Computed values

Calculations on MoCu5(110) surface in P4/mmm (3.6-Å-thick slab) with HSE12s (remark: doubtful: it includes the strain energy of another functional's geometry) yield a specific surface energy of 1.51 J m-2.

Calculations on Co2Ni3 in I4/mmm with SevenNet-l3i5 (machine-learned potential) yield a softest optical mode frequency at q = 0 (negative if unstable) of 131.5 1/cm.

Calculations on a (100) film of Sc2PdSi2 (about 13 Å thick (on the ordered crystal's own axes), with Zr for the outermost Sc) with rev-vdW-DF2 yield a work function of 3.95 eV.

With optB88-vdW, we obtain for a neutral native O interstitial in HFeO2 in P1 (cell size N_atoms = 32) a total magnetic moment per cell of 0.000 Bohr magnetons and a largest atomic spin magnetic moment of 3.654 Bohr magnetons.

With OFR2, we obtain for a neutral Ba vacancy in AlB2-type BaGa2 (cell size N_atoms = 24) a density of states within about 0.4 eV of the Fermi energy of 0.613 states/eV per atom.

Calculations on neutral Xe at an interstitial site in Rb2KYF6 in P21/c (cell size N_atoms = 40) with DFT-HSE06 yield a computed largest energy gap near the Fermi level of 7.843 eV and a computed highest occupied to lowest unoccupied eigenvalue gap of 7.843 eV.

Calculations on a neutral Se vacancy in Pt2S2SeTe in P2/m (cell size N_atoms = 24) with rVV10 yield a density of states within about 0.4 eV of the Fermi energy of 0.394 states/eV per atom.

With DFT-PBEsol, we obtain for R-niobium pentoxide(010) surface (5.7-Å-thick slab) a conduction band minimum below the vacuum level of 3.91 eV. Experimentally, Nb2O5 (phase not stated) has an electron affinity of 4.33 eV.

Calculations on SrYAgSSe2(110) surface in Cmcm (7.8-Å-thick slab) with r²SCAN+rVV10 yield an ionization potential of 5.30 eV.

With r²SCAN+rVV10, we obtain for a Nb-for-Mo substitution (15-fold site) in Mo3NiB3 in Cmcm (1/18 substitution) a density of states within about 0.4 eV of the Fermi energy of 0.355 states/eV per atom.

Calculations on a neutral Pb antisite on the Sr site in Sr4PbO5 in I4 (30-atom cell, μi = μi(pure element)) with SevenNet-0 (machine-learned potential) yield an E_form of 3.48 eV.

Calculations on TiCoAl2 in R-3m with EAM (force field) (remark: doubtful: the cell is unstable against strain in DFT) yield a GH of 36.76 GPa, a modulus of elasticity (Hill average) of 96.38 GPa, an elastic stiffness c11 of 168.0 GPa, an elastic stiffness c12 of 71.37 GPa, an elastic stiffness c13 of 46.13 GPa and an elastic stiffness c33 of 119.6 GPa.

With DFT-HSE06, we obtain for CsAsH in C2/m a computed min. direct gap of 1.531 eV and a mh* (harmonic average over directions) of 0.569 m_0.

With DFT-HSE06, we obtain for neutral H at an interstitial site in Zn3Se2Te in P3m1 (cell size N_atoms = 48) a computed largest energy gap near the Fermi level of 0.386 eV and a computed highest occupied to lowest unoccupied eigenvalue gap of 0.000 eV.

With DFT-PBEsol, we obtain for Hf2Ni4ZnIn in P-3m1 a formation energy from the elements of -0.41 eV per atom.

Calculations on a Cd-for-Rh substitution in CrRh3 in Pm-3m (1/24 substitution) with DFT-r2SCAN (remark: doubtful) yield a length of lattice vector a of 3.802 Å, a mean distance between the dopant and its 12 nearest neighbours of 2.748 Å and a volume change per atom of 1.350 %.

With r²SCAN+rVV10, we obtain for a Pd-for-Pt substitution in Ba3PtAs4 in C2/m (1/5 substitution) a ΔE_sub of 0.15 eV.

Calculations on a neutral Mg vacancy in MgAu5Al in P4/mmm (28-atom cell, μi = μi(pure element)) with DFT-PBEsol (remark: doubtful) yield an E_form of 2.28 eV.

With MACE-MPA-0 (machine-learned potential), we obtain for the (100) surface of LaIrRhAs2 in P4/nmm (8.6 Å film) a specific surface energy of 0.88 J m-2.

With DFT-HSE06, we obtain for potassium lanthanum sulfide in R-3m a length of lattice vector a of 4.282 Å and a c of 22.04 Å. When it is measured, a = 4.265, c = 21.929 Å (300 K, diffraction).

Calculations on a neutral Sb vacancy in Al3PAsSb in C2221 (24-atom cell, μi = μi(pure element)) with optB88-vdW (remark: doubtful: it includes the strain energy of another functional's geometry) yield an E_form of 2.90 eV.

With DFT-r2SCAN, we obtain for rock-salt gallium nitride(110) surface (13.4-Å-thick slab) an ionization potential of 4.91 eV. In experiments on GaN (P63mc), the ionisation energy is 7.5 eV (p-type; sum of electron affinity and band gap).

With DFT-PBEsol, we obtain for ZrTiN in Pmmn a density of states within about 0.2 eV of the Fermi energy of 0.758 states/eV per atom.

Calculations on Hf6MnVN2 in Amm2 with DFT-r2SCAN yield a total magnetic moment per atom of 0.57 μ_B/atom.

With HSE06+D3, we obtain for a two-dimensional (2D) nanosheet of GaAlSeS in P3m1 (1-layer) a mean NN distance of 2.386 Å, a height difference Δz between the highest and lowest atoms of 4.686 Å and a length of lattice vector a of 3.665 Å.

Calculations on Si substituting for O in Ca4IrO6 in R-3c (1 in 24) with r²SCAN0 (remark: doubtful) yield a computed largest energy gap near the Fermi level of 1.509 eV.

With DFT-r2SCAN, we obtain for Mg7InSn2(100) surface in I4/mmm (9.6-Å-thick slab) a work function of 3.61 eV.

Calculations on Br substituting for S (site 3 of 3) in a sheet of N2S3Cl2 (1 in 15) with DFT-r2SCAN (remark: doubtful) yield a conduction band minimum below the vacuum level of 5.08 eV.

Calculations on a two-dimensional (2D) nanosheet of CaTlTeI in R3m (3L) with r²SCAN+rVV10 (remark: doubtful) yield a work function of 6.13 eV.

Calculations on a N-for-O substitution (site 1 of 3) in silica in Pnnm (3.12% N doping) with optB88-vdW yield a total magnetic moment per cell of 1 Bohr magnetons and a largest atomic spin magnetic moment of 0.825 Bohr magnetons.

With N12, we obtain for a neutral La vacancy in CsLaCdTe3 in Cmcm (36-atom cell) (remark: doubtful: the moment doesn't fit the electron count, so bands are partly filled on this k-mesh) a total magnetic moment per cell of 0.503 Bohr magnetons and a largest atomic spin magnetic moment of 0.052 Bohr magnetons.

Calculations on La3NiSi3(010) surface in Imm2 (8.7-Å-thick slab) with r²SCAN+rVV10 yield a specific surface energy of 1.51 J m-2.